alpha-titanium | SevenNet-0 (machine-learned potential) | lowest zone-center optical phonon frequency (negative if imaginary) 58.17 cm-1
SrNi2As2 in I4/mmm, biaxial ε∥ = +3%, (001) plane | DFT (r2SCAN) | lowest zone-center optical phonon frequency (negative if imaginary) -31.86 cm-1
paraelectric lithium niobate in R-3c | DFT (PBEsol) | Voigt–Reuss–Hill shear modulus 95.02 GPa | aggregate Young's modulus Y (VRH) 236.0 GPa | C11 281.2 GPa | C12 71.07 GPa | C13 99.88 GPa; vs experiment: LiNbO3 (R3c): Young's modulus 170 GPa; LiNbO3 (trigonal, R3c): shear modulus 66.86 GPa (single crystal, 298 K, Hill average of single-crystal constants, adiabatic, ultrasonic pulse)
CoGa3 in P4_2/mnm | WC (remark: doubtful: it includes the strain energy of another functional's geometry) | heat of formation -0.26 eV/atom; vs experiment: formation enthalpy -117.6 kJ/mol (powder, 298 K, direct synthesis calorimetry)
Nb2W2S7Se in Pm, -1.2% uniaxial strain along [100] | GFN1-xTB (tight binding) (remark: doubtful: this method may have relaxed the cell to another structure than the given one) | average DOS within approximately ±0.4 eV of the Fermi level 0.528 states/eV per atom | energy relative to the unstrained structure 0.883 meV atom⁻¹ | tension-positive uniaxial stress -1.687 GPa
PbSiC2 in P3m1, -1.5% biaxial strain in the (10-10) plane | r²SCAN+rVV10 | lowest zone-center optical phonon frequency (negative if imaginary) 139.0 cm-1
Ga2AlP3 in P3m1, on the lattice of Ga2AlAs3 | DFT (PBE) | electron band mass 0.09 m_0
27R-SiC in R3m, +2.4% uniaxial strain along [1-100] | GFN1-xTB (tight binding) | calculated band gap 2.26 eV; vs experiment: unstrained SiC (4H, P63mc): band gap 3.26 eV (below 5 K)
Sc2Ge2S5 in P-3m1 | DFT (LDA) | harmonic mean of the directional hole effective masses 0.398 m_0 | Voigt–Reuss–Hill shear modulus 30.65 GPa | aggregate Young's modulus Y (VRH) 77.39 GPa | C11 128.9 GPa | C12 34.75 GPa
cubic indium nitride | DFT (LDA) | heat of formation -0.32 eV/atom; vs experiment: InN (P63mc): formation enthalpy -4.8 kcal/mol (298 K)
RuNiCl6, free-standing 2D crystal | RPBE | valence band maximum below the vacuum level 6.18 eV
palladium diarsenide in C2/c | rVV10 (remark: doubtful: it includes the strain energy of another functional's geometry) | heat of formation -0.19 eV/atom
CuAlC2O6 in R-3 | DFT (PBEsol) | C33 123.7 GPa | C44 4.92 GPa
BST50 in Fm-3m | DFT (PBE) | volume per atom 12.7 Å³/atom
aluminum nitride | r²SCAN+D3(BJ) | static relative permittivity 8.1; vs experiment: static permittivity 8.7 (at 10 GHz)
ordered Mg0.25Zn0.75O in R3m | DFT (r2SCAN) | a-axis lattice constant 3.223 Å | c-axis lattice parameter 31.48 Å | mass density 5.002 g/cm³ | nearest-neighbor distance averaged over all atoms 1.969 Å
NaLaZr2O6 in Pmm2, at 6 GPa | DFT (PBE) (remark: doubtful) | harmonic mean of the directional hole effective masses 1.868 m_0
Ni3Cu in P-6m2 | DFT (r2SCAN) | magnetization M 0.47 μB per atom
orthorhombic chromium monoboride | DFT (r2SCAN) | a-axis lattice constant 2.904 Å | lattice parameter b 7.794 Å | c-axis lattice parameter 2.901 Å | mass density 6.352 g/cm³ | nearest-neighbor distance averaged over all atoms 1.958 Å | shortest B–X distance (X in the first shell) 1.770 Å; vs experiment: a = 2.967, b = 7.868, c = 2.931 Å (Guinier-Hägg X-ray diffraction, on the paper's own axes), density 6.17 g/cm³ (orthorhombic)
hafnium silicate in Cmmm | revPBE | lowest zone-center optical phonon frequency (negative if imaginary) 140.5 cm-1
FeNbSe4 in Cm, biaxially strained by +1% in the (100) plane, cell otherwise fixed | DFT (LDA) | Fermi-level density of states 0.360 states/eV per atom
Ca2In2O5 in Ima2 | DFT (PBE) | electron band mass 0.33 m_0
tin dioxide in P3_221 | rev-vdW-DF2 | C11 24.58 GPa | C12 19.33 GPa | C13 13.38 GPa | C33 46.87 GPa | C44 4.34 GPa
SnCdSSe in R3m | DFT (PBEsol) | mass density 6.148 g/cm³ | nearest-neighbor distance averaged over all atoms 2.798 Å | a-axis lattice constant 4.052 Å | c-axis lattice parameter 19.49 Å | ⟨d⟩ from the Cd site to its 6 NNs 2.787 Å